First-principles data

Calculations on Ni2AuIn (P4/mmm, no. 123) (at the lattice parameters of Pd2AuIn) with PBEsol yield a resistivity times mean free path, ρλ (in the basal plane) of 31.91 10⁻¹⁶ Ω m² and a resistivity times mean free path, ρλ (along c) of 20.53 10⁻¹⁶ Ω m². Calculations on HfTa3Cr8 (P-4m2) with PET-OMat-S (machine-learned potential) yield an elastic constant C44 of 93.18 GPa, a Poisson's ratio (Hill average) of 0.338, a longitudinal speed of sound in a polycrystal of 5.562 km/s, a transverse speed of sound in a polycrystal of 2.752 km/s and an elastic Debye temperature of 380.8 K. With r2SCAN, we obtain for Ti2WPd (P4/mmm) a density of states within about 0.2 eV of the Fermi level of 0.671 states/eV per atom, a mean Fermi velocity of 3.823 10⁵ m/s, a Drude plasma energy (mean over directions) of 4.648 eV, a Drude plasma energy (in the basal plane) of 5.107 eV, a Drude plasma energy (along c) of 3.554 eV and a resistivity times mean free path, ρλ (mean over directions) of 11.06 10⁻¹⁶ Ω m². Calculations on Mg3Zn3S2Se2Te2 (P1, no. 1) with r2SCAN+D3(BJ) yield a mean electronic relative permittivity of 5.409 and a long-wavelength refractive index (mean over directions) of 2.326. With r2SCAN, we obtain for Mn2CoNi9 (P-3m1, no. 164) a density of 8.767 g/cm³, a mean distance to the nearest neighbour of 2.473 Å, a lattice constant a of 4.995 Å, a lattice constant c of 6.109 Å and a mean distance from the Co site to its 12 nearest neighbours of 2.480 Å. With HSE03+SOC, we obtain for Rb4SSe (P4/mmm) (+0.5% biaxial strain in the (001) plane) a theoretical band gap of 2.49 eV. With LDA, we obtain for TiGe (P4/mmm, no. 123) (remark: doubtful) a mean Fermi velocity of 4.018 10⁵ m/s. With PET-OMAD-S (machine-learned potential), we obtain for TaVSn2 (I4mm, no. 107) a shear modulus (Hill average) of 40.39 GPa, a Young's modulus (Hill average) of 106.4 GPa, an elastic constant C11 of 137.9 GPa, an elastic constant C12 of 91.99 GPa, an elastic constant C13 of 61.19 GPa and an elastic constant C33 of 165.3 GPa. Calculations on PtTi2S3Se3 (P3m1) with r2SCAN+rVV10 (remark: without LO-TO splitting) yield a top optical phonon of 356 cm-1. With PBEsol, we obtain for α-cristobalite SiO2 (P41212) (-1% biaxial strain in the (100) plane) a volume of 14.6 Å³/atom. When unstrained SiO2 (P41212) is measured, the volume is 14.27 Å³/atom (296 K, diffraction). Calculations on B4P2AsSb (R3m, no. 160) (under 3 GPa) with PBEsol yield a change in volume of -2.026 %. With AM05, we obtain for ZrIrCuIn (F-43m, no. 216) a theoretical band gap of 0.00 eV. With r2SCAN, we obtain for Mo2P3 (P-6m2, no. 187) (+2.25% equibiaxial strain in (0001)) a lattice constant a of 3.386 Å, a lattice constant c of 8.104 Å, a density of 5.879 g/cm³, a mean distance to the nearest neighbour of 2.336 Å, a shortest distance from Mo to its first shell of neighbours of 2.420 Å and a longest distance from Mo to its first shell of neighbours of 2.486 Å. Calculations on MgB2GeN4 (I-42m, no. 121) (under 8 GPa) with r2SCAN yield a theoretical smallest direct gap of 3.769 eV. With PET-MAD-S 1.6 (machine-learned potential), we obtain for NbAs (I4_1md, no. 109) ([100], [001] shear strain component = +3.6%) (remark: without LO-TO splitting) a top optical phonon of 275 cm-1. Experiment gives NbAs (I41md) a highest zone-centre phonon of 268 cm⁻¹ (at room temperature, by Raman spectroscopy, on a single crystal). With DD-r2SCANH, we obtain for CaHgO2 (R-3m, no. 166) (ε = +4.5% along [11-20], all other strain components zero) a theoretical band gap of 4.75 eV.